We ran PET-OMat-S (machine-learned potential) on Ta4Co3Ir3Al6 (space group Fmm2) (Fmm2 order with 75% unlike pairs) and found that its cell volume per atom is 14.7 A^3/atom.
We ran HSE on C5Cl3MnO5Sn (space group P2_1/c) (-2% biaxial strain in the (001) plane) and found that its theoretical minimum direct band gap is 4.698 eV.
Experiment gives CClN (Pmmn) at ambient pressure a volume of 21.63 Å³/atom (diffraction). When CClN (space group Pmmn) (at 1.5 GPa) is calculated with PBEsol+D3(BJ), the cell volume per atom is 16.6 A^3/atom.
We ran revTPSS on a two-dimensional structure of AgAs2BiSe6 (on the lattice of AgP2BiSe6) (remark: doubtful) and found that its VBM depth below vacuum is 5.70 eV.
When Ga5AlAs4Sb2 (space group P3m1) is calculated with r²SCAN0, the theoretical minimum direct band gap is 1.233 eV.
When chalcopyrite CuAlSe2 (space group I-42d) is calculated with AM05, the heat of formation is -0.53 eV/atom.
We ran HSE06+D3(BJ) on SnNbMo2S8 (space group P-6m2) and found that its theoretical band gap is 0.00 eV.
When Ag2TiF6 (space group P-31m) is calculated with r²SCAN, the heat of formation is -2.61 eV/atom.
When NbNi4Al (space group F-43m) is calculated with GGA-PBEsol (remark: without LO-TO splitting), the ω_max(Γ) is 426 cm-1.
We ran r²SCAN on gamma-TiAl (+1.5% uniaxial strain along [110]) and found that its average DOS within approximately ±0.2 eV of the Fermi level is 0.814 states/eV per atom, its mean Fermi velocity ⟨vF⟩ is 4.015 10⁵ m/s, its strain-induced change in total energy is 1.474 meV atom⁻¹ and its tension-positive uniaxial stress is 2.197 GPa.
When SrPbTe2 (space group P4/mmm) is calculated with GGA-PBEsol, the C33 is 102.9 GPa, the C44 is 10.99 GPa, the Poisson's ratio (Hill) is 0.272, the vL (polycrystal) is 3.244 km s⁻¹, the aggregate shear-wave velocity VS is 1.816 km s⁻¹ and the ΘD (elastic) is 184.3 K.
We ran GGA-PBEsol on B2 CaHg and found that its C44 is 31.51 GPa, its Poisson's ratio (Hill) is 0.268, its vL (polycrystal) is 3.085 km s⁻¹, its aggregate shear-wave velocity VS is 1.737 km s⁻¹ and its ΘD (elastic) is 194.8 K.
When La3Pt2Ge2 (space group Immm) (on the lattice of La3Ni2Ge2) is calculated with r²SCAN+rVV10, the average DOS within approximately ±0.2 eV of the Fermi level is 0.566 states/eV per atom.
We ran r²SCAN+D3(BJ) on VTaCS2 (space group P3m1) and found that its average DOS within approximately ±0.2 eV of the Fermi level is 0.292 states/eV per atom.
When Hf3ZrPd4Ge4 (space group Cm) (+1% uniaxial strain along [100]) is calculated with r²SCAN, the cell volume per atom is 17.6 A^3/atom.
When HfV6Mn2 (space group C2/m) is calculated with rVV10, the average DOS within approximately ±0.2 eV of the Fermi level is 1.058 states/eV per atom.